- L1₂-ordered AgPt₃: N12-SX calculated band gap 0.00 eV
- LiVPtZn intermetallic [F4̄3m]: LAK hole conductivity effective mass (directional harmonic mean) 0.242 m₀
- Mg₄LaAl₃ intermetallic [P4/mmm], biaxially strained by -3% in the (100) plane, cell otherwise fixed: hybrid DFT (HSE06) electronic density of states near the Fermi level (within about 0.2 eV) 0.304 states/eV per atom, strain energy per atom 15.98 meV per atom, average in-plane normal stress (+ tensile, − compressive) -3.826 GPa
- lead tin zinc telluride (PbSnZn₂Te₄) [C2/m]: DFT-PBEsol electronic density of states near the Fermi level (within about 0.2 eV) 0.284 states/eV per atom
- NiAuAgIn₂ intermetallic [P3m1], uniaxial [112̄0] strain of -3%, laterally clamped: MS0 electronic density of states near the Fermi level (within about 0.2 eV) 0.457 states/eV per atom
- Sc₃Cu intermetallic [Pm3̄m]: DFT-PBEsol (remark: doubtful: the average over energy may be far from the value at the Fermi level itself, and can even change the other way) electronic density of states near the Fermi level (within about 0.2 eV) 1.679 states/eV per atom
- Zr₃GeP [Cmcm]: DFT (r2SCAN) volume 20.1 Å³ per atom
- Ni₂CoAl₄ intermetallic [R3̄m]: MACE-MPA-0 (machine-learned potential) (remark: doubtful: it relaxed to a cell whose proportions differ from the given one's by over 8%) VRH shear modulus G 17.87 GPa, polycrystalline Young's modulus (Hill) 50.76 GPa, c11 117.0 GPa, c12 106.8 GPa, c13 92.38 GPa, c33 140.9 GPa
- Re2GaC [P63/mmc]: MS0 volume 12.3 Å³ per atom
- silver chromium telluride (AgCrTe₂) [R3̄m]: DFT (LDA) magnetic moment per atom 0.75 μB/atom
- V₂NbIr₃ intermetallic [P4/mmm]: rev-vdW-DF2 electronic density of states near the Fermi level (within about 0.2 eV) 1.033 states/eV per atom
- scheelite-type PbWO4 [I41/a], -0.5% uniaxial strain along [001]: DFT (LDA) effective mass of electrons 0.92 m₀
- RhSi₄O₁₀ [P4/ncc]: BEEF-vdW magnetic moment per atom 0.20 μB/atom
- cubic perovskite TaNaO₃: BLYP bulk modulus 188 GPa
- silver gold gallium antimonide (Ag₇AuGa₂Sb) [Cm]: rMS-RPBEl calculated band gap 0.00 eV
- C₂₂F₁₄ [P2₁/c], biaxially strained by -3% in the (010) plane, cell otherwise fixed: rVV10 calculated band gap 0.38 eV [experiment: C22F14 (P21/c): band gap 2.5 eV (film, 10 nm)]
- molybdenum phosphide (MoP₂) [Cmc2₁], +0.8% isotropic strain within the (001) plane: DFT-PBEsol calculated band gap 0.00 eV [experiment: unstrained MoP2 (orthorhombic Cmc21): band gap 0 eV (metallic, no gap)]
- platinum copper fluoride (PtCuF₄) [Immm], uniaxial strain ∥ [100]: +3%: DFT (r2SCAN) distance from Pt to its farthest first-shell neighbor 1.988 Å, mean ε_trans -0.640 %
- CaSc₂Pt₃ intermetallic [P4/mmm], uniaxial strain ∥ [001]: +3%: MACE-MPA-0 (machine-learned potential) strain energy per atom 5.085 meV per atom, σ_uniaxial (tensile > 0) 2.814 GPa
- Ir7Co [I4/mmm]: MACE-MPA-0 (machine-learned potential) volume 14.1 Å³ per atom
- AgCu8 [C2/m]: GFN1-xTB (tight binding) volume 14.5 Å³ per atom
- AgZn5Ga4 [R-3m]: SevenNet-l3i5 (machine-learned potential) heat of formation 0.03 eV atom⁻¹
- ordered BiOCl₀.₅Br₀.₅, free-standing 2D crystal, -2% in-plane biaxial strain: DFT-PBEsol lowest optical-branch frequency at the BZ center (negative for an imaginary mode) 73.37 cm^-1
- TaRuCo₂ intermetallic [P4/mmm], uniaxial [100] strain of +2.4%, laterally clamped: DFT (r2SCAN) electronic density of states near the Fermi level (within about 0.2 eV) 0.930 states/eV per atom, average Fermi velocity 3.328 10⁵ m/s, strain energy per atom 8.483 meV per atom, σ_uniaxial (tensile > 0) 8.957 GPa
- Fe₂La₃O₃P₂ [I4/mmm]: DFT (r2SCAN) (remark: doubtful: the differences between the cells may be largely numerical noise or rounding) smallest first-neighbour distance of phosphorus 1.858 Å, distance from P to its farthest first-shell neighbor 1.858 Å
- Y4PdNi2Zn [R-3m]: DFT-PBEsol bulk modulus 88 GPa
- scandium germanide (Sc₅Ge₃) [P6₃/mcm], +3% isotropic strain within the (0001) plane: DFT (r2SCAN) volume 21.1 Å³ per atom
- NiCo₂CuSn₄ intermetallic [C2/m]: HISS electronic density of states near the Fermi level (within about 0.2 eV) 0.351 states/eV per atom
- NiRhPdGa intermetallic [F4̄3m]: OFR2 heat of formation -0.35 eV atom⁻¹
- Mo₃S₄Se₂ [Cm], +1.5% isotropic strain within the (001) plane: PET-OMat-S+D3(BJ) (machine-learned potential) strain energy per atom 2.551 meV per atom, average in-plane normal stress (+ tensile, − compressive) 1.486 GPa
- strontium lithium titanium selenide (Sr₂Li₂TiSe₅) [C2/m]: hybrid DFT (HSE06) calculated smallest valence-to-conduction band gap at the same k-point 1.113 eV
- cadmium tin oxide (CdSnO₃) [R3̄c], +1% isotropic strain within the (0001) plane: DFT (r2SCAN) strain along the (0001) plane normal -0.965 %